Formula; Symmetry; Case; Method; Remark; Result; experiment
Zn2AgMgSe4; C2; -; DFT (LDA); -; near-Fermi-level density of states (DOS, window half-width ≈ 0.4 eV) 0.551 states/eV per atom; -
C12H4P2Se2; P-1; at 4 GPa; rVV10; -; mean atomic volume 11.9 Å³/atom; -
beta-silver gallium oxide; -; +5.4% shear strain between [001] and [010]; mBJ; -; median of the energy distribution of optical transitions 10.04 eV; -
In7N3Sb2As2; P1; at 1.5 GPa; DFT (r2SCAN); -; mean atomic volume 22.9 Å³/atom; -
SnGa2MgO6; P-3m1; -; GW (G0W0 from HSE06); -; calculated bandgap 3.24 eV; -
Cu7Ag; Fm-3m; -; MACE-MPA-0 (machine-learned potential); -; "polycrystalline longitudinal sound velocity 4.547 km s⁻¹; polycrystalline transverse sound velocity 2.245 km s⁻¹; θ_D^el 320.3 K"; -
Sr4AgAu2Bi; R-3m; -; DFT (PBEsol); -; near-Fermi-level density of states (DOS, window half-width ≈ 0.2 eV) 0.518 states/eV per atom; -
InBr3 (indium(III) bromide); -; atomically thin sheet; HLE17; -; electron effective mass m* 1.07 m0; -
Nb6Ti7Li2O30; P3; -4.5% uniaxial strain along [1-100]; DD-PBE0; -; calculated bandgap 4.16 eV; -
Ru3V; Pm-3m; -; optB88-vdW; -; mean atomic volume 13.9 Å³/atom; -
C15H15N3O2; P-1; -; HSE06+D3(BJ); -; calculated bandgap 2.00 eV; -
CrAsSiO; Pmmn; spins up-down-up-down; DFT (PBEsol); -; magnetic moment per atom 0.00 μB/atom; -
Ag3Ta; P4/nmm; -; DFT (PBEsol); -; near-Fermi-level density of states (DOS, window half-width ≈ 0.2 eV) 0.442 states/eV per atom; -
Ca4Hf3O10; I4/mmm; -; DFT (r2SCAN); -; mean atomic volume 13.7 Å³/atom; -
GeI3; R-3; -; HSE06+D3; -; calculated bandgap 2.89 eV; -
Ca4Sb2S; I-42d; +1% biaxial strain in the (001) plane; DFT (PBEsol); -; "elastic strain energy 1.598 meV/atom; average in-plane stress (σ_xx + σ_yy)/2 (tensile > 0) 0.984 GPa"; -
GaCu2Zr; P63/mmc; -; hybrid DFT (HSE06); -; near-Fermi-level density of states (DOS, window half-width ≈ 0.2 eV) 0.297 states/eV per atom; -
C10H8N2S; P-1; at 3 GPa; HSE06+D3(BJ); -; mean atomic volume 8.7 Å³/atom; C10H8N2S (P-1) at ambient pressure: volume = 10.49 Å³/atom (120 K, diffraction)
MoRaF6; R-3m; -1% biaxial strain in the (11-20) plane; r2SCANh; -; calculated bandgap 1.77 eV; -
CsInSe3; Cc; -; N12-SX; -; calculated bandgap 2.67 eV; -
C46H26Br6N8O12; P-1; at 3 GPa; r2SCAN+D3(BJ); "doubtful: the cell isn't fully relaxed; without LO-TO splitting"; highest phonon wavenumber at q = 0 (without LO–TO splitting) 3394 1/cm; -
Rb2I3Br; C2/m; -; DFT (PBEsol); -; mean distance d_avg of the 6 nearest atoms from the Rb site 3.667 Å; -
Ti4CN3; Cmmm; +1.6% uniaxial strain along [010]; DFT (PBEsol); -; mean atomic volume 9.5 Å³/atom; -
Au5Mo; P-62m; -; hybrid DFT (HSE06); -; calculated bandgap 0.00 eV; -
WIn6O12; R-3; +1.6% biaxial strain in the (10-10) plane; hybrid DFT (HSE06); -; "unit-cell parameter c 9.092 Å; mass density 7.445 g/cm^3; average distance from each atom to its closest neighbor 2.020 Å; min. In–1NN distance 2.061 Å; maximum first-shell bond length around indium 2.323 Å; ε_⊥ (normal to the (10-10) plane) -1.675 %"; unstrained WIn6O12 (R-3): a = 9.472, c = 8.939 Å (diffraction)
Y6Te2S; C2/m; -; DFT (PBEsol); doubtful: the cell's symmetry or starting geometry may have kept it from a lower structure; mean atomic volume 28.9 Å³/atom; -
CaMoSe4; I41/a; -; DFT (PBEsol); -; calculated smallest direct gap 0.261 eV; -
SnS2 (tin disulfide); Fd-3m; -; hybrid DFT (HSE06); -; calculated bandgap 2.17 eV; SnS2 (P-3m1): band gap = 2.28 eV (single crystal, p-type, halogen-free vapor transport, 5% excess sulfur)
TlNO2 (thallium nitrite); P3121; +1.2% biaxial strain in the (0001) plane; SG4; doubtful; harmonic average of the effective mass of holes over crystal directions 1.538 m0; -
Zr3Ca4O10; I4/mmm; at 4 GPa; DFT (r2SCAN); -; mean atomic volume 13.8 Å³/atom; -
Ti3VCrN5; R3m; -; PET-OMat-S (machine-learned potential); -; compression modulus 253 GPa; -
MgPb2Se3; Immm; -; DFT (PBEsol); -; mean atomic volume 25.8 Å³/atom; -